DFT results

PBEsol gives tetragonal LaPdSb2 in P4/nmm a net magnetic moment μ of 0.00 Bohr magnetons per atom.
r2SCAN gives trigonal ScCdAsSe in P3m1 a ρ of 5.32 g/cc, an energy relative to competing phases of 65 meV per atom and an E_coh of 3.74 eV/atom.
r2SCAN, averaged at 300 K predicts that Ca2HfO4 in Pbam has a mean hole effective mass mh* of 2.74 m0.
r2SCAN gives orthorhombic KPt2B2 in Cmcm a volume of 20.1 Å3/atom.
G₀W₀@r2SCAN (with r2SCAN's spin-orbit coupling added) gives CsBeH3 in Pmmn a calculated spin-orbit-corrected G0W0 minimum direct gap of 6.04 eV and a calculated ΔEg (direct minus fundamental, SOC-corrected G0W0) of 0.08 eV.
r2SCAN+rVV10 predicts that orthorhombic Zn(NH2)F in P2_12_12_1 has a formation energy from the elements of -1.08 eV/atom.
r2SCAN, of the electrons alone, at long wavelengths predicts that CsCl-type LiCl has an optical anisotropy Δn of 0.000 and a RI of 1.710. When LiCl (Fm-3m) is measured, the refractive index is 1.662 (at 589.3 nm, immersion method).
r2SCAN+rVV10 gives GaGeTe in R-3m a calculated Kane energy EP of the lowest direct interband transition of 1.00 eV and a calculated absorption onset offset E_onset − Eg of 0.77 eV.
r2SCAN, at 300 K with vibrations predicts that CaBe2Ge2-type PrNi2As2 has a vibrationally corrected r²SCAN volume at 300 K of 16.95 Å3/atom.
r2SCAN predicts that LaMoSbO6 in P-421m has a formation energy from the elements of -2.43 eV/atom.
PBEsol predicts that hexagonal NbReSi in P-62m has a logarithmically averaged phonon energy ħω_log of 16.5 meV, a defect-free London length λL of 93 nm, a coherence length ξ of the defect-free superconductor of 25 nm, a relative spread of the superconducting gap Δk across the Fermi surface of 48 % and a λ⟨ω²⟩ of 329 meV².
r2SCAN+rVV10 gives tetragonal NaTl3Se4 in P4/mcc a volume of 26.9 Å3/atom.
LDA predicts that tetragonal Ta4VC5 in I4/m has a TDDFT absorption depth at 30.4 nm of 6.5 nm, a TDDFT absorption depth at 58.4 nm of 6.0 nm, a 30.4 nm reflectivity calculated with time-dependent DFT of 3.31 % and a 58.4 nm reflectivity calculated with time-dependent DFT of 34.8 %.
r2SCAN+rVV10 gives NaLuCdTe3 in Cmcm a formation energy from the elements of -1.08 eV/atom.
r2SCAN gives hexagonal LaAlSn in P-6m2 a net magnetic moment μ of 0.00 Bohr magnetons per atom.
r2SCAN predicts that orthorhombic TiNb11CuSn3 in Pmm2 has a formation energy from the elements of -0.14 eV/atom.
the Bethe-Salpeter equation (on r2SCAN's bands) predicts that monoclinic RbGaSe2 in C2/c has a BSE binding energy of the lowest singlet exciton of 0.820 eV, an energy of the first bright exciton relative to the lowest singlet exciton of 589 meV, an E(first non-dark singlet) − E(S1) of 0.000 meV, a total oscillator strength of the lowest bright exciton of 0.61 per nm³, an oscillator strength of the first bright exciton along its strongest polarization direction of 1.8 per nm³ and an exciton singlet–triplet splitting of 188.0 meV.
crystal optics for second-harmonic generation (r2SCAN's bands, shifted to HSE06's gap) gives orthorhombic Li2SiO3 in Cmc2_1 (wavelength: 1064) a spatial walk-off in the optimum phase-matching direction for SHG of 1064 nm light of 0.7 degrees, an optical birefringence at 1064 nm of 0.021 and a shortest wavelength generated by phase-matched frequency doubling of 384 nm.
r2SCAN predicts that Fe7N in C2/m has a formation energy from the elements of -0.03 eV/atom.
r2SCAN gives rhombohedral TlSr2SbO6 in R-3 a formation energy from the elements of -2.12 eV/atom.
r2SCAN, harmonic predicts that tetragonal CdZnTe2 in P-4m2 (element: Te) has a lowest zone-centre optical mode frequency calculated with r2SCAN (negative if imaginary) of 45 cm-1, a highest zone-centre mode frequency from r²SCAN, neglecting LO–TO splitting of 168 cm-1, a r2SCAN frequency of the softest cell-doubling mode (imaginary shown as negative) of 32 cm-1, a most negative vibrational frequency with the r2SCAN meta-GGA (0 if all frequencies are real) of 0 cm-1, a phonon cutoff frequency from r2SCAN of 187 cm-1 and a mean phonon wavenumber at the r²SCAN level of 112 cm-1.
r2SCAN gives monoclinic AsOCl in P2_1 a volume of 23.7 Å3/atom.
r2SCAN gives orthorhombic SbOBr in Pcca a calculated Kane energy EP of the lowest direct interband transition of 0.00 eV.
r2SCAN+D4 predicts that HgICl in Pmc21 (remark: without LO-TO splitting) has a highest phonon wavenumber at q = 0 (without LO–TO splitting) of 245 cm-1.
r2SCAN predicts that trigonal CaPr2Cu4P4 in P-3m1 has a volume of 18.6 Å3/atom.
r2SCAN+rVV10 gives tetragonal La4Ge4Br in I-4m2 a degree of current spin polarization (negative when minority-spin dominated) of -19 %, a square root of the Fermi-surface average of v_F² of 3.17 10⁵ m/s, a lowest Drude plasma frequency in any crystal direction of 0.67 eV, a bulk resistivity times mean free path, ρ0λ of 43.0 10⁻¹⁶ Ω m², a minimum ρλ over the transport axes of 30.5 10⁻¹⁶ Ω m² and a ρλ figure of merit along the least favorable axis of 232.9 10⁻¹⁶ Ω m².
r2SCAN predicts that orthorhombic CsAuSe in Cmcm has a formation energy from the elements of -0.89 eV/atom.
PBEsol predicts that trigonal BaSi2 has an electrical resistivity at 300 K of 26.7 μΩ cm.
r2SCAN gives cubic RhCu7Be8 in Pm-3m a formation energy from the elements of -0.18 eV/atom.
r2SCAN, on the structure from r2SCAN gives monoclinic GeOs2AsS2 in Cm an ε∞ (r2SCAN) of 17.67.
r2SCAN gives beta-ThCl4 a formation energy from the elements of -2.51 eV/atom. In the lab, it shows a formation enthalpy of -2.467 eV/atom (298 K, solution calorimetry).
phonons alone in r2SCAN, at 300 K predicts that tetragonal LaAg2Si2 in I4/mmm has a mean free path of conduction electrons at 300 K with the r2SCAN meta-GGA of 15.2 nm.